First-principles data

When a neutral In self-interstitial (In_i) in tetragonal Au9AgIn2 (P4/mmm) (24-atom cell, from the pure elements) is calculated with HSE06 hybrid DFT (remark: doubtful: it includes the strain energy of another functional's geometry), the formation energy E_f is 3.8 eV.
When a 2D sheet of GaSF is calculated with HSE06 hybrid DFT (remark: doubtful), the conduction band minimum below the vacuum level is 3.2 eV.
We ran PBEsol+DMFT on tetragonal ZrNiGe (P4/nmm) and found that its largest screened d-shell local moment in the paramagnetic phase is 0.117 μB and its maximum instantaneous local moment of a d shell is 1.006 μB.
When a (10-10)-oriented rhombohedral Au2AgZn surface (R-3m) (8.4 Å film) is calculated with r2SCAN+SOC (remark: doubtful: it includes the strain energy of another functional's geometry), the surface energy is 0.9 J/m^2.
We ran r2SCAN+rVV10 on the (11-20) surface of ZnHfN2 (P3m1) (8.1 Å film) and found that its surface energy is 2.0 J/m^2.
When the neutral La vacancy (VLa) in cubic LaAg5 (F-43m) (24-atom cell) is calculated with r2SCAN meta-GGA, the average nearest-neighbor outward relaxation at the defect site is -0.041 angstrom and the maximum atomic displacement in the host lattice is 0.051 angstrom.
We ran DFT-LDA on the neutral O vacancy (VO) in tetragonal NpCuPO (P4/nmm) (32-atom cell) and found that its density of electronic states g(E) within roughly 0.4 eV on either side of the Fermi level is 1.294 states/eV per atom, its spin polarisation in the vicinity of the Fermi level is 90.82 %, its total spin magnetic moment of the cell is 26.16 μB and its maximum atom-resolved spin moment is 2.698 μB.
When a (100)-oriented monoclinic Nb2Al3 surface (C2/m) (3.5 Å film) is calculated with DFT (PBEsol), the computed VBM–CBM gap is 0.0 eV.
We ran HSE06 hybrid DFT on a (100)-oriented tetragonal Ta3Mo5 surface (I4mm) (6.7 Å film) and found that its work function Φ is 4.7 eV.
When the (110) surface of MgZn2O3 (C2221) (8.6 Å film) is calculated with HSE06 hybrid DFT, the mean NN distance is 1.930 angstrom, the separation of the film's two opposite outermost atomic planes is 7.720 angstrom and the minimum interatomic distance is 1.883 angstrom.
When a (001)-oriented orthorhombic V2TiO5 surface (Cmcm) (4.9 Å film) is calculated with DFT (PBEsol), the net spin moment is 0.5 μB per atom.
We ran DFT (PBEsol) on the neutral Rh vacancy (VRh) (site 3 of 3) in orthorhombic Mo2IrRh5 (Amm2) (32-atom cell) and found that its density of electronic states g(E) within roughly 0.4 eV on either side of the Fermi level is 0.767 states/eV per atom.
When a neutral Se-on-Mo antisite (site 1 of 3) in Mo3SnS6Se2 (P3m1) (36-atom cell) is calculated with r2SCAN+rVV10, the average nearest-neighbor outward relaxation at the defect site is 0.147 angstrom and the maximum atomic displacement in the host lattice is 0.200 angstrom.
When O substituting for F in CsHF (C2/m) (1 in 8) is calculated with HSE06 hybrid DFT, the computed widest band gap in the vicinity of the Fermi level is 5.339 eV, the computed E_gap (HOMO-LUMO) is 0.441 eV, the total spin magnetic moment of the cell is 1 μB and the maximum atom-resolved spin moment is 0.024 μB.
We ran r2SCAN+SOC on a Pt substitutional on Rh (PtRh) (site 1 of 3) in monoclinic Sc2Ir3Rh3B4 (P2/m) (1 in 6) (remark: doubtful: it includes the strain energy of another functional's geometry) and found that its ΔE_sub is 0.2 eV.
We ran DFT (PBEsol) on the (11-20) surface of Zr4GaSnC2 (P-6m2) (8.3 Å film) and found that its work function Φ is 3.2 eV.
Measurements on BaAuSn3 (I4mm) find a volume of 27.75 Å³/atom (293 K, diffraction). We ran PET-MAD-S 1.6 (machine-learned potential) on tetragonal BaAuSn3 (I4mm) and found that its volume per atom is 29 A^3/atom.
When Ta3W2Ru (P4/mmm) is calculated with PET-OMAD-S (machine-learned potential), the volume per atom is 16 A^3/atom.
Experiment gives In5P3As2 (alloy, F-43m) a band gap of 0.93 eV (film, 4 K, photoluminescence). When rhombohedral In5P3As2 (R-3m) is calculated with HSE06 hybrid DFT, the computed VBM–CBM gap is 0.0 eV.
We ran r2SCAN meta-GGA on a (100) film of FeIr2Rh (about 8 Å thick ({110} on the underlying tetragonal axes), with Cr for the outermost Fe) and found that its net spin moment is 0.7 μB per atom.
We ran HSE06 hybrid DFT on a Cd substitutional on Zn (CdZn) (site 2 of 2) in hexagonal Cu13Zn3 (P-6m2) (1 in 9) and found that its density of electronic states g(E) within roughly 0.4 eV on either side of the Fermi level is 0.220 states/eV per atom.
We ran DFT (PBEsol) on the neutral Cs vacancy (VCs) in orthorhombic CsNa2As (Pmmn) (32-atom cell, from the pure elements) and found that its formation energy E_f is 1.6 eV.
We ran DFT-LDA on a (100) film of CaPtAl (about 7 Å thick, with Ga for the outermost Al) and found that its work function Φ is 4.2 eV.
When a Ge substitutional on Ga (GeGa) (site 3 of 4) in orthorhombic InGa4P4As (Imm2) (1 in 12) is calculated with DFT-LDA (remark: doubtful: it includes the strain energy of another functional's geometry), the ΔE_sub is 1.5 eV.